DFT results

Formula; Symmetry; Case; Method; Remark; Result; expt.
Pt8In; I4/mmm; (100) surface, 4.2 Å film; r2SCAN+SOC; -; electronic density of states near the Fermi level (within about 0.2 eV) 1.558 states/eV per atom; -
Ruddlesden–Popper Sr3Ti2O7; No. 139; point defect Au_Ti, 1 in 8; B3PW91; -; "theoretical largest spacing between adjacent energy levels near the Fermi level 0.812 eV; theoretical HOMO-LUMO gap 0.000 eV"; undoped Sr3Ti2O7 (layered perovskite, I4/mmm): band gap = 3.2 eV
Cs2K2OsO4; No. 12; (010) surface plane, 6.4 Å film; HISS; -; ionization energy 2.75 eV; -
C15 TiCo2; -; point defect Au_Co, 1 in 16; HISS; doubtful; total spin moment per cell 11.37 μB; -
Mo2Se3Te; No. 6; -; rVV10; -; B0 45 GPa; -
CaMg5As4; No. 164; (11-20) surface plane, 4.3 Å film; DFT-PBEsol; -; electron affinity (EA) 3.40 eV; -
Ag3CuIn3; No. 194; -; PET-OMAD-S (machine-learned potential); -; formation energy per atom 0.02 eV atom⁻¹; -
3R-gallium selenide; -; point defect Re_Ga (site 1 of 2), 1 in 14; HISS; -; "theoretical largest spacing between adjacent energy levels near the Fermi level 1.795 eV; theoretical HOMO-LUMO gap 1.795 eV"; undoped GaSe (R3m): band gap = 2.1 eV (Photoluminescence)
Ti6WO12; No. 148; (10-11) surface plane, 11.3 Å film; DFT-HSE06; -; highest spin moment of any atom 0.704 μB; -
Co3Al; Fm-3m; (110) surface, 4.0 Å film; DFT-r2SCAN; -; WF 4.76 eV; -
Rh3GeBi2; No. 36; (100) surface plane, 17.4 Å film; DFT-r2SCAN; -; theoretical band gap 0.00 eV; -
InAl5AsSb5; P3m1; Cd substituting for Al (site 1 of 5), 1 in 20; DFT-PBEsol; doubtful; "total spin moment per cell 0.331 μB; highest spin moment of any atom 0.037 μB"; -
InGa2As3; C2221; Pb substituting for In, 1 in 4; PET-OMAD-S+D3(BJ) (machine-learned potential); -; ΔE_sub 1.12 eV; -
SrZn3; No. 12; point defect Li_Zn (site 3 of 3), 1 in 27; GAM; -; electronic density of states near the Fermi level (within about 0.4 eV) 0.512 states/eV per atom; -
CaPtCuGa2; No. 119; -; PET-OMAD-S (machine-learned potential); -; average volume per atom 17.8 Å³ per atom; -
In2SeS; No. 31; isolated sheet, 1 layer; r2SCAN+D3(BJ)-ATM+SOC; -; ionization energy 6.39 eV; -
MoSi2C3; No. 186; neutral point defect V_C (next to 4 Si), 48-atom cell, from the pure elements; DFT (LDA); doubtful: it includes the strain energy of another functional's geometry; defect formation energy 2.09 eV; -
SrRhCoSi2; No. 119; (100) surface plane, 8.0 Å film; LDA (VWN); doubtful: it includes the strain energy of another functional's geometry; specific surface energy 1.65 J/m2; -
MgSnP2O8; No. 12; -; DFT-HSE06; -; "theoretical largest spacing between adjacent energy levels near the Fermi level 5.064 eV; theoretical HOMO-LUMO gap 5.064 eV"; -
chromium tetraphosphide; No. 15; -; DFT-PBEsol; -; formation energy per atom -0.38 eV atom⁻¹; -
gallium phosphide; -; point defect Pd_Ga, 1 in 27; PBEsol+DMFT; -; "maximum long-time d-shell magnetic moment in the paramagnetic phase 0.066 μB; largest instantaneous d-shell magnetic moment 0.733 μB"; -
rock-salt uranium antimonide; -; (001) surface plane, 18.3 Å film; DFT-PBEsol; -; WF 4.13 eV; -
MgTa3Fe8; No. 156; -; DFT-PBEsol; -; "electronic density of states near the Fermi level (within about 0.4 eV) 1.186 states/eV per atom; spin polarization near the Fermi level -3.13 %; highest spin moment of any atom 1.031 μB"; -
Ta3Nb3Pt2; R32; (10-10) surface, 8.4 Å film; HSE03; -; theoretical band gap 0.00 eV; -
PtNi2Cu3; Cm; neutral Ni-on-Pt antisite, 36-atom cell; DFT-PBEsol; doubtful; "spin polarization near the Fermi level -14.32 %; highest spin moment of any atom 0.273 μB"; -
Ni2AuZn; No. 119; -; DFT-PBEsol; -; average volume per atom 12.6 Å³ per atom; -
CsCo3O6; No. 12; (010) surface plane, 8.4 Å film; HISS; doubtful: this k-mesh is coarse for a metal; ionization energy 7.36 eV; -
Y8Ge3PS4; No. 166; neutral point defect Ge_i, 32-atom cell, from the pure elements; PET-OMat-S (machine-learned potential); -; defect formation energy 2.08 eV; -
MgHfAs; Fmmm; -; DFT-r2SCAN; -; average volume per atom 20.0 Å³ per atom; -
alpha-cobalt; No. 194; (0001) surface plane, 6.0 Å film; DFT-PBEsol; -; specific surface energy 2.57 J/m2; Co (β (HCP), P63/mmc): mean surface energy = 2.1 J/m²
SrRh6As4; No. 187; neutral point defect V_Rh (11-fold site), 33-atom cell, from the pure elements; DFT-PBEsol; -; defect formation energy 1.22 eV; -
Gd2SCl4; No. 15; -; DFT-r2SCAN; -; magnetization M 2.00 μB/atom; -